Calculated properties

Formula  Symmetry  Case  Theory  Remark  Result  measured
Pd5SnGe  P4/mmm  -  r²SCAN  -  unit-cell edge length a 4.016 Å; c 6.987 Å; theoretical density 10.66 g cm⁻³; nearest-neighbor distance averaged over all atoms 2.596 Å  -
BaCaSr4In2O2  I4/mmm  +1.12% shear strain between [001] and [100]  MACE-MPA-0 (machine-learned potential)  without LO-TO splitting  ω_max(Γ) 253 cm⁻¹  -
Ga2Se2Te  I41md  +1% uniaxial strain along [001]  r2SCAN+SOC  -  total energy per atom referenced to zero strain 0.368 meV per atom; stress along the uniaxial loading direction (positive for tension) 0.404 GPa  -
Ti2Ni3Pd3  C222  -  LAK  -  density of electronic states g(E) within roughly 0.4 eV on either side of the Fermi level 0.868 states/eV per atom  -
BaMgGa  P4/nmm  -  MACE-MPA-0 (machine-learned potential)  without LO-TO splitting  ω_max(Γ) 202 cm⁻¹  -
Ca3Cd2Al  P4/mmm  on the lattice of Ca3Mg2Al  r²SCAN  -  computed band gap 0.0 eV  -
Ti3Mo2  R-3m  -  EAM (force field)  without LO-TO splitting  ω_max(Γ) 299 cm⁻¹  -
rhombohedral perovskite KNbO3  -  +4.5% uniaxial strain along [11-20]  LDA  -  volume per atom 13 Å³ per atom  unstrained KNbO3 (P4mm): volume = 12.98 Å³/atom (diffraction)
Sc2O2S  C2/c  -  SevenNet-l3i5 (machine-learned potential)  -  K_0 120 GPa  -
HfNb2VN4  P3m1  -  MS0  -  volume per atom 10 Å³ per atom  -
ordered W0.5Mo1.5Ta0.5Nb0.5  Cmm2  -  GGA-PBEsol  -  volume per atom 16 Å³ per atom  -
KTlO2  R3m  -  WC  -  computed band gap 1.0 eV  -
AgSnSb2  Cmmm  -  HISS  doubtful  density of electronic states g(E) within roughly 0.2 eV on either side of the Fermi level 0.377 states/eV per atom  -
ordered Ga0.75Al0.25P  P-4m2  -1.5% biaxial strain in the (001) plane  GFN1-xTB (tight binding)  -  volume per atom 22 Å³ per atom  -
ordered Mo0.5W0.5Ge2  Cmmm  -  PET-OMat-S (machine-learned potential)  -  min. optical phonon freq. at Γ (imag. as negative) 120.3 cm⁻¹  -
cubic double perovskite Sr2MnWO6  -  -  r²SCAN  -  computed band gap 0.4 eV  -